Calculated properties

compound & space group & system & observed & method & remark & atomic volume [Å³/atom] \\
\hline
AuIn$_{2}$AsS$_{2}$ & No. 119 & - & - & DFT (PBEsol) & - & 25.1 \\
rhombohedral barium bismuth oxide & - & - & volume = 16.52 Å³/atom (diffraction) & HSE06 hybrid DFT & - & 16.4 \\
Mn$_{2}$Ni$_{4}$PtPd & No. 47 & +2.25% isotropic strain within the (001) plane & - & HISS & - & 14.1 \\
FeNiSe4 & P21/c & - & - & DFT (PBEsol) & - & 16.0 \\
TiNb$_{3}$Ga$_{4}$ & No. 25 & +2% isotropic strain within the (001) plane & - & PET-MAD-S 1.6 (machine-learned potential) & - & 16.9 \\
Pd$_{5}$GeP & No. 123 & - & - & DFT (PBEsol) & - & 14.6 \\
CdY & No. 221 & - & volume = 25.72 Å³/atom (diffraction) & DFT (PBEsol) & - & 25.1 \\
HgCd$_{3}$S$_{2}$Se$_{2}$ & No. 160 & - & - & r2SCAN meta-GGA & - & 27.3 \\
HfRhP & Pnma & - & - & r2SCAN meta-GGA & - & 14.9 \\
Y2Hf2Ni3 & R-3m & - & - & SevenNet-0 (machine-learned potential) & - & 20.3 \\
Ni2CuSn & P4/mmm & - & Ni2CuSn (Fm-3m): volume = 13.05 Å³/atom (diffraction) & OFR2 & - & 12.8 \\
ThTlCuSe3 & Cmcm & - & volume = 26.79 Å³/atom (100 K, diffraction) & DFT (PBEsol) & - & 26.4 \\
WCo$_{7}$ & No. 225 & - & - & DFT (PBEsol) & - & 10.9 \\
CI2Se4 & Pna21 & - & - & rVV10 & doubtful: it relaxed to a cell whose proportions differ from the given one's by over 8% & 30.2 \\
AgAuZnSiTe$_{4}$ & No. 82 & - & - & PET-MAD-S 1.6 (machine-learned potential) & - & 29.6 \\
Ag$_{4}$Mg$_{5}$Tl & No. 123 & - & - & DFT (PBEsol) & - & 18.9 \\
SnB$_{2}$TiO$_{6}$ & No. 148 & - & - & r2SCAN meta-GGA & - & 11.1 \\
HfZrCo$_{2}$Ni$_{2}$Zn$_{2}$ & No. 115 & - & - & SevenNet-l3i5 (machine-learned potential) & - & 14.0 \\
AgCdGaTe2Se & Cc & -1.5% biaxial strain in the (100) plane & - & r2SCAN meta-GGA & - & 29.6 \\
arsenic anhydride & No. 194 & - & As2O5 (P212121): volume = 12.07 Å³/atom (diffraction) & HSE06+D3 & - & 17.1 \\
C$_{16}$H$_{10}$O$_{4}$S$_{10}$ & No. 2 & - & volume = 13.41 Å³/atom (110 K, diffraction) & rVV10 & - & 13.2 \\
WMo$_{3}$SSe$_{7}$ & No. 6 & - & - & GFN1-xTB (tight binding) & doubtful: it relaxed to a cell whose proportions differ from the given one's by over 8% & 19.4 \\
Mn$_{2}$Mo$_{3}$Pt$_{2}$Ni$_{3}$ & No. 123 & -2% isotropic strain within the (110) plane & - & MACE-MPA-0 (machine-learned potential) & - & 13.6 \\
C$_{11}$H$_{7}$N & No. 4 & - & volume = 10.20 Å³/atom (100 K, diffraction) & SevenNet-l3i5+D3(BJ) (machine-learned potential) & doubtful: it relaxed to a cell whose proportions differ from the given one's by over 8% & 10.1 \\
NbMnC & No. 189 & - & - & PET-OMat-S (machine-learned potential) & - & 10.6 \\
Si$_{3}$N & No. 65 & - & - & optPBE-vdW & - & 33.4 \\
MoW$_{3}$S$_{7}$Te & No. 156 & - & - & rVV10 & - & 19.5 \\
TiB & Pnma & -1.2% biaxial strain in the (010) plane & unstrained TiB (Pnma): volume = 10.67 Å³/atom (diffraction) & rVV10 & - & 10.5 \\
Sr$_{2}$CaMgCl$_{8}$ & No. 65 & +1% isotropic strain within the (100) plane & - & HSE06 hybrid DFT & - & 29.8 \\
MgMn3SeTe3 & Amm2 & - & - & HSE06 hybrid DFT & not the ground state & 31.4 \\
C$_{6}$H$_{3}$Cl$_{3}$ & No. 15 & -0.8% isotropic strain within the (001) plane & - & r2SCAN+rVV10 & - & 14.0 \\
SrLa$_{2}$Pd$_{9}$ & No. 166 & - & - & DFT (PBEsol) & - & 18.7 \\